Computed values

Task: estimate the DD-r2SCANH with spin-orbit coupling result for RaPbW2O8 (space group I-4).
Answer: calculated band gap E_g 5.70 eV

Q: What does HSE06 with spin-orbit coupling give for tetragonal AgInGeSe4 (space group I-4, no. 82)?
A: The calculated band gap E_g is 1.92 eV.
In the lab, AgInGeSe4 (tetragonal) shows a band gap of 1.58 eV.

Task: estimate the DFT-HSE06 result for NaSbO3 (space group Pm-3m).
Answer: calculated band gap E_g 1.37 eV
Measurements on NaSbO3 (ilmenite, R-3) find a band gap of 3.6 eV.

Task: estimate the DFT-HSE06 result for orthorhombic RbAuSe (space group Cmcm, no. 63).
Answer: calculated band gap E_g 2.66 eV

Task: estimate the DFT-r2SCAN result for BaMg3TiN4 (space group I41/a).
Answer: calculated band gap E_g 2.80 eV

Q: What does r2SCAN+rVV10 give for tetragonal HfTa2Te2 (space group I4mm, no. 107)?
A: The calculated band gap E_g is 0.00 eV.

Task: estimate the DD-r2SCANH with spin-orbit coupling result for rhombohedral Cs4HgP2 (space group R-3m, no. 166).
Answer: calculated band gap E_g 2.02 eV

Task: estimate the DFT-HSE06 result for monoclinic Ba2LaNbO6 (space group P21/c, no. 14).
Answer: calculated band gap E_g 4.59 eV

Q: What does evGW0 give for monoclinic Li4Ca3Si2N6 (space group C2/m, no. 12)?
A: The calculated band gap E_g is 4.55 eV.

Task: estimate the G0W0 with spin-orbit coupling result for Ra2P2Se6 (space group R-3m).
Answer: calculated band gap E_g 2.33 eV

Q: What does an optimally tuned hybrid give for tetragonal KMgP (space group P4/nmm, no. 129)?
A: The calculated band gap E_g is 2.98 eV.

Task: estimate the DFT-HSE06 result for GeOSe (space group Cmc21).
Answer: calculated band gap E_g 3.05 eV

Task: estimate the DFT-HSE06 result for CsRh(SeO4)2 (space group P-3).
Answer: calculated band gap E_g 3.88 eV

Q: What does optB86b-vdW give for CaSeO2 (space group P3)?
A: The calculated band gap E_g is 2.77 eV.

Q: What does rev-vdW-DF2 give for orthorhombic Ta2NbMoAs4 (space group Pmm2, no. 25)?
A: The calculated band gap E_g is 0.00 eV.

Q: What does DD-RSH-CAM with spin-orbit coupling give for monoclinic PbCN2 (space group C2/m, no. 12)?
A: The calculated band gap E_g is 2.53 eV.

Task: estimate the DFT-HSE06 result for β-SnWO4.
Answer: calculated band gap E_g 4.60 eV
In experiments on SnWO4 (P213), the optical gap is 2.91 eV (β, powder, microcubes).

Task: estimate the DD-RSH-CAM with spin-orbit coupling result for delafossite LuAgO2.
Answer: calculated band gap E_g 4.36 eV

Q: What does DFT-r2SCAN give for V3Re4Si (space group Im-3m)?
A: The calculated band gap E_g is 0.00 eV.

Q: What does DFT-HSE06 give for triclinic HgAlF4 (space group P-1, no. 2)?
A: The calculated band gap E_g is 4.11 eV.

Task: estimate the DFT-HSE06 result for rhombohedral CsSb(BO3)2 (space group R-3, no. 148).
Answer: calculated band gap E_g 5.38 eV

Q: What does DFT-r2SCAN give for rhombohedral LaCo4Ge3P9 (space group R3, no. 146)?
A: The calculated band gap E_g is 0.00 eV.

Q: What does DD-RSH-CAM with spin-orbit coupling give for tetragonal InSbO4 (space group I41md, no. 109)?
A: The calculated band gap E_g is 3.58 eV.

Q: What does DFT-HSE06 give for cubic CsSnCl3 (space group Pm-3m)?
A: The calculated band gap E_g is 1.14 eV.
In the lab, it shows a band gap of 2.83 eV (cubic perovskite, powder, 300 K, UV-visible diffuse reflectance).

Q: What does r2SCAN+rVV10 give for monoclinic Ga3Al2SbAs4 (space group Cm, no. 8)?
A: The calculated band gap E_g is 1.23 eV.

Q: What does DFT-HSE06 give for trigonal SrZn2As2 (space group P-3m1, no. 164)?
A: The calculated band gap E_g is 1.11 eV.

Q: What does HSE06 with spin-orbit coupling give for trigonal Lu2ZrO2I4 (space group P3m1, no. 156)?
A: The calculated band gap E_g is 0.78 eV.

Task: estimate the r2SCAN+rVV10 result for monoclinic NiTe2 (space group C2/c, no. 15).
Answer: calculated band gap E_g 0.30 eV
As measured, NiTe2 (P-3m1) has a band gap of 0 eV (a metal, no gap).

Q: What does DFT-HSE06 give for triclinic CaZn(SeCN)4 (space group P-1, no. 2)?
A: The calculated band gap E_g is 4.07 eV.

Task: estimate the DFT-HSE06 result for half-Heusler LiMgSb.
Answer: calculated band gap E_g 1.68 eV

Q: What does DFT-HSE06 give for rhombohedral RbGeBr3 (space group R3c, no. 161)?
A: The calculated band gap E_g is 2.19 eV.
Experiment gives RbGeBr3 (perovskite) a band gap of 2.74 eV.

Task: estimate the DFT-HSE06 result for orthorhombic CsCuZrSe3 (space group Cmcm, no. 63).
Answer: calculated band gap E_g 1.01 eV